Computed values

crystal; symmetry; case; lab value; method; remark; calculated bandgap energy [eV]
LaPt4CuGa2 (11-20); R-3m; film 4.2 angstroms in thickness; -; HSE06; -; 0.00
PuBr3 (plutonium tribromide); P6_3/m; -; -; r2SCAN; doubtful; 0.00
ZrIn3; -; (100) thin film, ~11 Å thick; -; vdW-DF3-opt1; -; 0.00
MgAg2GeS4; I-4; -; -; HISS; -; 2.98
HfAuIn; P-6m2; (11-20) surface, 11.7 Å film; -; HSE06; -; 0.00
Cu7Al3 (110); C2/m; film 10.7 angstroms in thickness; -; PBEsol; -; 0.00
BaTeSe2 (001); C2/c; film 14.4 angstroms in thickness; -; HSE06; -; 1.26
WNi2 (110); Immm; film 8.5 angstroms in thickness; -; PBEsol; -; 0.00
ordered CdSe0.8Te0.2 (100); I-4; film 9.7 angstroms in thickness; CdSe0.8Te0.2 (alloy, P63mc): band gap 1.56 eV (film, optical absorption); HSE03; -; 1.57
Hf4Zr2GaSb2; Amm2; -; -; HISS; -; 0.00
RuNi2Cu; R3m; (11-20) surface, 5.1 Å film; -; PBEsol; -; 0.00
FeCoNi2 (11-20); P-3m1; film 3.7 angstroms in thickness; -; r2SCAN+rVV10; -; 0.00
Nb5Pd2 (100); I4/mmm; film 8.2 angstroms in thickness; -; MS-PBEl; -; 0.00
Y2V2O7 (110); C2/m; film 16.0 angstroms in thickness; -; r2SCAN; -; 0.43
ScPdIn2; -; (001) thin film, about 11 Å thick, orientation given in the ordered crystal's axes, with magnesium in place of the outermost indium; -; PBEsol; -; 0.00
BeCdHgTe3; Cm; -; -; HISS+SOC; -; 1.57
Ba6TiO8; Fm-3m; -; -; PBEsol; -; 2.19
HfMoSi4 (110); P4/mmm; film 4.5 angstroms in thickness; -; r2SCAN; -; 0.00
Ag7Al; I4/mmm; (100) surface, 8.1 Å film; -; HSEsol; -; 0.00
YCo2Ge2; I4/mmm; (100) surface, 5.8 Å film; -; PBEsol; -; 0.00
Sn2Si5C; I-4; -; -; PBEsol; -; 0.22
ordered Hf0.75Ti0.25O2; Immm; -; -; PBEsol; -; 2.58
MgCd2S3 (010); Immm; film 10.7 angstroms in thickness; -; HSE06; -; 1.83
Mg3Y3Au2Ga (10-10); P-62m; film 6.6 angstroms in thickness; -; HSE06; -; 0.00
CsHS2O7 (001); P-1; film 8.6 angstroms in thickness; -; LDA; -; 5.06
ScPd3Au3; R-3; -; -; HSE06; -; 0.00
EuCu2Al; C2/m; -; -; HSE06; -; 0.00
BaAs2Te2Se6 (110); P-1; film 4.3 angstroms in thickness; -; HSEsol; -; 1.81
Ti2RuRh; Fm-3m; (110) surface, 10.8 Å film; -; r2SCAN; -; 0.00
In5Sn; R32; -; -; HSE06; -; 0.00
BeCd4Se4S; I-4; -; -; mTASK; -; 2.80
VPd11 (010); Cmmm; film 17.4 angstroms in thickness; -; PBEsol; -; 0.00